LiAsSe2 (Cc): theory against experiment

Volume. Calculations give 22.41 Å³/atom with PW91, 22.68 Å³/atom with HSE06, 22.65 Å³/atom with GGA-PBE, 20.68 Å³/atom with GGA-PBEsol, 20.91 Å³/atom with PET-OMAD-S (machine-learned potential), 21.45 Å³/atom with vdW-DF3-opt2, 22.72 Å³/atom with PET-OMat-S (machine-learned potential), 21.39 Å³/atom with PBE+D3, 21.51 Å³/atom with rev-vdW-DF2, 21.94 Å³/atom with r2SCAN+rVV10, 20.7 Å³/atom with PBE+D2, 22.76 Å³/atom with PET-MAD-S 1.6 (machine-learned potential), 22.75 Å³/atom with r²SCAN and 19.24 Å³/atom with PET-OMAD-S+D3(BJ) (machine-learned potential). Measurements give 21.74 Å³/atom (100 K, diffraction).

Band gap. Calculations give 0.49 eV with PW91, 0.56 eV with PBE+D2, 1.24 eV with an optimally tuned hybrid with spin-orbit coupling, 1.13 eV with HSE06, 0.47 eV with GGA-PBEsol, 0.96 eV with G0W0@r2SCAN, 0.92 eV with r²SCAN, 0.56 eV with PBE+D3, 1.11 eV with HSE06@PBE, 0.51 eV with revPBE+D3(BJ), 0.67 eV with GGA-PBE, 1.30 eV with GW (G0W0@r2SCAN), 0.63 eV with LDA and 0.67 eV with GW (G0W0@PBEsol). Experiment gives 1.06 eV (optical gap, at an unstated temperature) and 1.11 eV (powder).